Computed values

infinite-layer SrCuO2 / OFR2 / atomic volume: 13.1 Å3/atom
wurtzite BP / DFT (LDA) / atomic volume: 11.3 Å3/atom; vs expt.: BP (F-43m): volume 11.77 Å³/atom (diffraction)
tetragonal TaIr (space group P4/mmm) / DFT-PBEsol / atomic volume: 15.6 Å3/atom; vs expt.: TaIr (Pmma): volume 15.47 Å³/atom (diffraction)
ThO2 (space group Fm-3m), at 12 GPa / SCAN / atomic volume: 13.8 Å3/atom; vs expt.: ThO2 (Fm-3m) at ambient pressure: volume 14.57 Å³/atom (diffraction)
monoclinic HgZn2CdTe4 (space group Pm) / DFT-HSE06 / atomic volume: 32.0 Å3/atom
orthorhombic Ti2GeSi (space group Pmma) / r²SCAN+rVV10 / atomic volume: 17.3 Å3/atom
trigonal CdHgS2 (space group P3m1), +1.2% isotropic strain within the (0001) plane / PET-OMat-S (machine-learned potential) / atomic volume: 27.0 Å3/atom
orthorhombic Sn2CAs4 (space group Aea2) / DFT-r2SCAN / atomic volume: 28.8 Å3/atom
cubic TiVMoCu (space group F-43m) / MACE-MPA-0 (machine-learned potential) / atomic volume: 14.2 Å3/atom
gamma′-Ni3Al, -0.8% isotropic strain within the (001) plane / MS0 / atomic volume: 10.7 Å3/atom
trigonal TiNbSiC (space group P-3m1) / r²SCAN+rVV10 / atomic volume: 13.3 Å3/atom
rhombohedral InGaS2 (space group R3m), -3% isotropic strain within the (0001) plane / r²SCAN+D3(BJ) / atomic volume: 22.8 Å3/atom